First-principles data

[GGA-PBEsol] Hf-W-Cr compound Hf2WCr3 (R-3m, no. 166): near-Fermi-level density of states (DOS, window half-width ≈ 0.4 eV) = 0.660 states/eV per atom, Voigt–Reuss–Hill shear modulus = 79.56 GPa, Young's modulus (Voigt–Reuss–Hill average) = 212.2 GPa, c11 = 313.8 GPa, c12 = 157.0 GPa, c13 = 157.7 GPa
[GGA-PBEsol] ordered Cs0.2Rb0.8I(11-20) surface (R-3m, no. 166), 5.2 Å thick layer: IP = 5.47 eV
[GGA-PBEsol] dicobalt silicide (P63/mmc, no. 194): cell volume per atom = 10.3 Å³ per atom [lab value: Co2Si (Pnma): volume 10.89 Å³/atom (diffraction)]
[r2SCAN meta-GGA] Zr8N2O(010) surface (C2/m, no. 12), 7.6 Å thick layer: nearest-neighbor distance averaged over all atoms = 2.169 Å, film thickness t from the outermost nuclear positions = 7.042 Å, separation of the closest pair of atoms = 2.128 Å
[optPBE-vdW] ZrMoHfTaC2N2 (C2/m, no. 12) (remark: doubtful: it includes the strain energy of another functional's geometry): ΔH_mix relative to Zr2HfTaC2N2 (C2/m) and Mo2HfTaC2N2 (C2/m) = -38.88 meV per atom
[DFT-LDA] Mg-Hf-Pt-Zn compound MgHf2Pt4Zn (R-3m, no. 166): near-Fermi-level density of states (DOS, window half-width ≈ 0.2 eV) = 0.498 states/eV per atom
[r2SCAN meta-GGA] BaZrO3 (R-3c), (10-10) surface, 3.4 Å film: theoretical minimum direct band gap = 4.225 eV [lab value: bulk BaZrO3 (cubic perovskite, Pm-3m): smallest direct gap 4.86 eV (UV-visible transmittance)]
[r2SCAN meta-GGA] HZn2BO4 (P21), neutral B vacancy, 32-atom cell, from the pure elements: E_form = 10.31 eV
[rev-vdW-DF2] ZrW2MoSe3S5 (Pm, no. 6): formation energy per atom = -0.91 eV atom⁻¹
[HSEsol] indium tin antimonide InSnSb (P3m1, no. 156): near-Fermi-level density of states (DOS, window half-width ≈ 0.4 eV) = 0.342 states/eV per atom
[HSE06 hybrid DFT] Ca2MnBiO6 (C2/m), (010) surface, 8.3 Å film (remark: not the ground state; doubtful: it includes the strain energy of another functional's geometry): γ_surf = 1.11 J/m^2
[r2SCAN meta-GGA] CoAuSn4 (P4/mmm), (101) surface, 14.8 Å film: WF = 4.30 eV
[N12] BaSrAg2Te2F2 (P4mm, no. 99), Bi-on-Te substitution (BiTe) (site 2 of 2), site fraction 1/8 (remark: doubtful): total spin moment per cell = 0.333 Bohr magnetons, maximum atom-resolved spin moment = 0.070 Bohr magnetons
[MACE-MPA-0 (machine-learned potential)] Co-Pt-Cu compound CoPt3Cu5 (Fmm2, no. 42): Voigt–Reuss–Hill shear modulus = 57.43 GPa, Young's modulus (Voigt–Reuss–Hill average) = 154.5 GPa, highest phonon frequency at q = 0 for the cell used in the calculation = 211.0 cm-1, ΔH_mix relative to Co4Cu5 (I4/mmm) and Pt4Cu5 (I4/mmm) = -26.34 meV per atom, Poisson's ratio (Voigt–Reuss–Hill average) = 0.345, longitudinal sound speed in the polycrystalline material = 4.263 km/s
[MACE-MPA-0 (machine-learned potential)] half-Heusler NiMnSb: cell volume per atom = 17.3 Å³ per atom [lab value: volume 17.35 Å³/atom (diffraction)]
[rVV10] MgGa2Te4 (R-3m): K0 = 29 GPa
[r2SCAN meta-GGA] rhenium dioxytrifluoride (P21/c, no. 14), W-on-Re substitution (WRe), site fraction 1/8: total spin moment per cell = 1 Bohr magnetons, maximum atom-resolved spin moment = 0.692 Bohr magnetons
[DFT-LDA] Y-Pt-Au-In compound Y3PtAu2In3 (P-62m, no. 189), (10-10) face, 19.9 Å thick layer: WF = 3.73 eV
[PET-OMat-S (machine-learned potential)] Ti-Ta-Mo compound Ti6Ta2Mo (P-3, no. 147): c44 = 31.41 GPa, Poisson's ratio (Voigt–Reuss–Hill average) = 0.371, longitudinal sound speed in the polycrystalline material = 4.708 km/s, polycrystalline transverse sound velocity = 2.131 km/s, Debye temperature from elastic wave velocities = 277.3 K
[r2SCAN meta-GGA] Ba-Au-Sn compound Ba3Au8Sn3 (P-1, no. 2): unit-cell edge length a = 4.703 Å, unit-cell edge length b = 9.206 Å, lattice constant c = 9.488 Å
[HSE06 hybrid DFT] Sr-Pt-In compound SrPt2In3 (Cmcm, no. 63), (110) face, 13.5 Å thick layer: WF = 2.65 eV
[PET-MAD-S 1.6 (machine-learned potential)] Hf-Nb-Al compound Hf3NbAl2 (P-3m1, no. 164), (11-20) face, 9.5 Å thick layer: γ_surf = 2.03 J/m^2
[r2SCAN meta-GGA] stannite Cu2CdSiTe4 (I-42m), Ir substituting for Cd, 1 in 4: substitution energy = 2.25 eV
[r2SCAN+D3(BJ)] KInSbH(11-20) surface (R3m, no. 160), 11.3 Å thick layer: theoretical electronic band gap = 1.53 eV
[r2SCAN+D3(BJ)] vanadium gold aluminum boride V4AuAlB2 (Amm2, no. 38): cell volume per atom = 12.4 Å³ per atom
[r2SCAN meta-GGA] K2Mn3S4 (P2/c), neutral K vacancy (site 2 of 2), 36-atom cell (remark: not the ground state): total spin moment per cell = 59 Bohr magnetons, maximum atom-resolved spin moment = 4.351 Bohr magnetons
[GGA-PBEsol] Sc-Rh-Cu-Zn compound Sc4Rh2CuZn (R-3m, no. 166), (10-10) face, 3.9 Å thick layer: theoretical electronic band gap = 0.00 eV
[r2SCAN meta-GGA] Mg5In4Ga (P4/mmm), neutral In vacancy (site 2 of 2), 40-atom cell, from the pure elements (remark: doubtful): E_form = 0.99 eV
[HSE06 hybrid DFT] Sc4As3Se (Pm-3m, no. 221): theoretical electronic band gap = 0.00 eV
[GGA-PBEsol] TiAl7 (P2/m), neutral N interstitial, 32-atom cell: near-Fermi-level density of states (DOS, window half-width ≈ 0.4 eV) = 0.486 states/eV per atom
[GGA-PBEsol] Sc2CuSe (P21/m), Te substituting for Se, 1 in 8 (remark: doubtful: it relaxed to a cell whose proportions differ from the given one's by over 8%): substitution energy = 1.41 eV
[HSE06 hybrid DFT] hafnium(IV) silicate (I41/amd, no. 141), Au-on-Si substitution (AuSi), site fraction 1/6: unit-cell edge length a = 6.568 Å, lattice constant c = 6.102 Å, average distance from the impurity site to the 4 nearest atoms = 1.906 Å, atomic volume change ΔΩ/Ω0 = 2.853 %